Simulation summary

When CaZn2N2 (P-3m1, #164) is calculated with r²SCANh, the calculated Eg (direct) is 1.935 eV. As measured, it has a band gap of 1.98 eV (trigonal, isostructural to CaMg2N2, ceramic, 10 K, photoluminescence).
When Rb2NaRhF6 (Fm-3m, #225) is calculated with HSE06, the calculated Eg (direct) is 4.476 eV.